A (0001)-oriented slab of RuV2 (thickness ≈ 13 Å, indexed as {111} in the underlying cubic cell, Cr substituted for the outermost V) was studied in LDA, where its calculated bandgap equals 0.00 eV.
Ag3LiCl4 (space group I-42m) was studied in MACE-MPA-0+D3(BJ) (machine-learned potential), where its lowest zone-center optical phonon frequency (negative if imaginary) equals 24.32 cm^-1.
Within r2SCAN, a (110)-oriented slab of AgAuCaSr (approximately 8 Å thick, with Zn on the outermost Ag sites) is found to have an electron work function of 2.82 eV.
Within r2SCAN, Ge on the P site (Ge_P) (next to 4 Ga) in ordered In0.125Ga0.875P (space group I-4m2) (site fraction 1/16) is found to have a calculated largest eigenvalue gap in the neighborhood of the Fermi level of 1.405 eV and a calculated occupied-unoccupied gap of 0.000 eV.
the Pd8Si2P (110) surface (space group C2/m) (film thickness 3.9 Å) was studied in HSE06, where its DOS within ~0.2 eV of EF equals 0.371 states/eV per atom.
Within HSE06, Ti on the Cu site (Ti_Cu) in chalcopyrite AlCuTe2 (site fraction 1/8) is found to have a total spin moment ms of the cell of 3 μ_B and a largest atomic spin magnetic moment of 1.709 μ_B.
Neutral antisite Te on the Pd sublattice (Te_Pd) (next to 2 Sb and 4 Te) in Pd2SbTe3 (space group P-3) (pure-element reservoirs, 36-atom supercell) was studied in HSE06 (remark: doubtful: it includes the strain energy of another functional's geometry), where its formation enthalpy equals 1.76 eV.
Ti substituting for Sc in Y5Sc4In4 (space group P-1) (1 in 8) was studied in HSE06, where its DOS within ~0.4 eV of EF equals 0.661 states/eV per atom.
A neutral In vacancy in a sheet of InSiTe3 (30-atom cell) was studied in r2SCAN+D3(BJ), where its electron work function equals 5.67 eV.
Within r2SCAN, the (10-10) surface of Fe3Co2Pt (space group P-3m1) (3.5 Å film) is found to have a DOS within ~0.2 eV of EF of 0.541 states/eV per atom and an electron spin polarization in an energy window around EF of -41.00 %.
Neutral antisite Bi on the Te sublattice (Bi_Te) (site 5 of 10) in Ge2Bi2Te5 (space group P1) (pure-element reservoirs, 36-atom supercell) was studied in SevenNet-l3i5 (machine-learned potential), where its formation enthalpy equals 0.75 eV.
A neutral Al vacancy (V_Al) (site 1 of 4) in Al4In4P5Sb3 (space group Pm) (pure-element reservoirs, 64-atom supercell) was studied in mBEEF (remark: doubtful: it includes the strain energy of another functional's geometry), where its formation enthalpy equals 3.48 eV.
the CsH2N (010) surface (space group P21/m) (film thickness 10.4 Å) was studied in SCAN, where its ionization potential equals 3.06 eV.
AlInNSb (space group P3m1) was studied in PBEsol, where its DOS within ~0.4 eV of EF equals 0.194 states/eV per atom.
the RhPSe (110) surface (space group P213) (film thickness 8.2 Å) was studied in r2SCAN, where its ionization potential equals 4.67 eV.
Within HSE12, a 2D sheet of GaAgP2Se6 (space group P-31c) (N = 2 layers) is found to have an electron affinity of 4.24 eV.
Within r2SCAN, neutral antisite Ga on the Ir sublattice (Ga_Ir) in GaIr3La2 (space group R-3m) (pure-element reservoirs, 24-atom supercell) is found to have a formation enthalpy of 0.60 eV.
the Rh4Fe (001) surface (space group I4/mmm) (film thickness 9.2 Å) was studied in BEEF-vdW (remark: not the ground state), where its electron work function equals 5.36 eV.
Within HSE06, Co on the Mg site (Co_Mg) (site 1 of 2) in Sc4Mg3Se8 (space group C2/m) (site fraction 1/6) is found to have a DOS within ~0.4 eV of EF of 0.138 states/eV per atom.
the TiAs (001) surface (space group P213) (film thickness 7.5 Å) was studied in PBEsol, where its calculated bandgap equals 0.00 eV. Experimentally, bulk TiAs (P63/mmc) has a band gap of 0 eV (metallic, no gap).
Within vdW-DF-cx, Al4Ag3AuSr2 (space group C222) is found to have a DOS within ~0.4 eV of EF of 0.485 states/eV per atom.
Within HSE06, the (001) surface of VNbO4 (space group C2/m) (12.5 Å film) is found to have an electron affinity of 3.07 eV.
the Cu6Pt (10-11) surface (space group R-3m) (film thickness 10.4 Å) was studied in optB88-vdW, where its calculated bandgap equals 0.00 eV.
A (100)-oriented slab of ZnSr2PAs (thickness ≈ 14 Å, indices referred to the ordered cell) was studied in EV93, where its electron affinity equals 2.03 eV.
A neutral Ge vacancy (V_Ge) (site 2 of 2) in ordered Ge0.75Si0.25C (space group P-6m2) (calculated in a cell of 32 atoms) was studied in r2SCAN0 (remark: doubtful: the moment doesn't fit the electron count, so bands are partly filled on this k-mesh), where its calculated largest eigenvalue gap in the neighborhood of the Fermi level equals 0.344 eV, its calculated occupied-unoccupied gap equals 0.000 eV, its total spin moment ms of the cell equals 1.5 μ_B and its largest atomic spin magnetic moment equals 0.406 μ_B.
Within HSEsol, the TlF3 (100) surface (space group Pnma) (film thickness 8.8 Å) is found to have a calculated direct gap Eg,dir of 2.767 eV.
Within PBEsol, AlNi2Mg (space group P4/mmm) is found to have an elastic stiffness coefficient c13 of 109.7 GPa, an elastic stiffness coefficient c33 of 136.6 GPa, an elastic stiffness coefficient c44 of 99.13 GPa, a Poisson's ratio νH in the Hill approximation of 0.308, a speed of sound (longitudinal, polycrystalline) of 5.926 km s⁻¹ and an aggregate shear-wave velocity VS of 3.119 km s⁻¹.
Within optB88-vdW, the Ni2CoMo2Si4 (11-20) surface (space group P-3m1) (film thickness 7.5 Å) is found to have a calculated bandgap of 0.00 eV.
SnRu4La4GeSi2 (space group I4mm) was studied in HSE06, where its bulk modulus K equals 71 GPa.
The (10-10) surface of Ba5Ca (space group P-62m) (6.4 Å film) was studied in SevenNet-0 (machine-learned potential) (remark: doubtful: the cells may differ in a second way, such as a distortion that only some of them made, so their differences needn't come from the stated change), where its surface energy equals 0.15 J/m2.
Within HSE06+D3(BJ), Te on the Se site (Te_Se) (site 2 of 6) in TaZrHfSe6 (space group P3m1) (site fraction 1/24) is found to have a DOS within ~0.4 eV of EF of 0.226 states/eV per atom.
Ta on the Ti site (Ta_Ti) in Ti2CrGe2 (space group P4/mbm) (site fraction 1/12) was studied in PBEsol, where its DOS within ~0.4 eV of EF equals 0.627 states/eV per atom.